{"compound": "fluorite-type PbF2", "method": "r2SCANh", "C33 [GPa]": 115, "C44 [GPa]": 23.9, "C66 [GPa]": 23.9, "experimental value": "C44 20.84 GPa (single crystal, single-crystal elastic measurement)"}
{"compound": "olivine-type BeAl2O4", "method": "r2SCAN", "C33 [GPa]": 533, "C44 [GPa]": 150, "C66 [GPa]": 148}